Simulation summary

According to MACE-MPA-0 (machine-learned potential), In4NAsSb2 [R3m] has a bulk modulus B of 47 GPa.
According to LDA, Mn₂Ir₄HgGe [R3̄m] has a formation enthalpy of 0.10 eV per atom.
At the PBEsol level, Sn₂Bi₂Te₅ [Cm] shows a crystal density of 7.099 g/cc, an average nearest-neighbor distance of 3.017 angstrom, a unit-cell edge length a of 13.90 angstrom, a lattice constant b of 6.260 angstrom, a lattice parameter c of 9.829 angstrom and a lattice parameter β (conventional cell) of 135.0 deg.
At the PBE+D3(BJ) level, Hf₂Pt₂SSe₇ [P3m1] ((0001) in-plane biaxial strain of +1.5%) shows a unit-cell edge length a of 3.760 angstrom, a lattice parameter c of 22.11 angstrom, a crystal density of 8.170 g/cc, an average nearest-neighbor distance of 2.581 angstrom, a shortest Se nearest-neighbour distance of 2.521 angstrom and a maximum first-shell Se–neighbour separation r_max of 2.693 angstrom.
According to r2SCAN+rVV10, CoFe [R3̄m] (remark: doubtful: it includes the strain energy of another functional's geometry) has a formation enthalpy of 0.01 eV per atom.
At the PBEsol level, MgZnO2 [R3m] shows a lowest Γ-point phonon frequency excluding acoustic modes (imaginary reported as negative) of 75.32 cm⁻¹, an average high-frequency dielectric constant of 3.912 and a n_avg (long-wavelength limit, mean over directions) of 1.978.
According to SevenNet-0 (machine-learned potential), TaAs [I4₁md] (constrained to the MoAs lattice) has an elastic stiffness c44 of 41.98 GPa.
At the r2SCAN level, SnGeS2 [Cm] (+0.75% biaxial strain in the (001) plane) (remark: doubtful: it relaxed to a cell whose proportions differ from the given one's by over 8%) shows a calculated band-gap energy of 0.31 eV.
According to SevenNet-l3i5 (machine-learned potential), Cr₃Mn₃Ir₂ [P6̄m2] has an elastic stiffness c44 of 51.05 GPa.
At the PBE level, InTe [R3m] shows a calculated direct gap E_g,dir of 0.233 eV. Experimentally, InTe (I4/mcm) has a band gap of 0.22 eV (polycrystal, optical absorption).
According to LDA, hcp Cd has a density of states within about 0.2 eV of the Fermi energy of 0.197 states/eV per atom.
At the PBE0 level, tetragonal perovskite PbTiO₃ shows a calculated direct gap E_g,dir of 4.259 eV.
According to PBEsol, Na2SiO3 [Cmc21] (+2% biaxial strain in the (010) plane) has an average volume per atom of 13.2 Å³ per atom. In the lab, unstrained Na2SiO3 (Cmc21) shows a volume of 12.58 Å³/atom (diffraction).
At the MACE-MPA-0 (machine-learned potential) level, La₂HgGeO₆ [P4/mmm] (remark: without LO-TO splitting) shows a highest-frequency Γ mode without LO–TO splitting of 772 cm⁻¹.
According to PBEsol, SiO2 [Cc] (-1.5% uniaxial strain along [100]) has a unit-cell edge length a of 5.008 angstrom, a crystal density of 2.137 g/cc, an average nearest-neighbor distance of 1.616 angstrom, a shortest Si nearest-neighbour distance of 1.614 angstrom and a maximum first-shell Si–neighbour separation r_max of 1.622 angstrom. Measurements on SiO2 (Cc) find a = 18.54, b = 4.99, c = 23.83 Å (X-ray diffraction, on the paper's own axes). Measurements on unstrained SiO2 (low tridymite (monoclinic), Cc) find a density of 2.26 g/cm³.
According to PET-OMat-S (machine-learned potential), ZnCdNi₄O₈ [I4̄m2] has an average volume per atom of 10.9 Å³ per atom.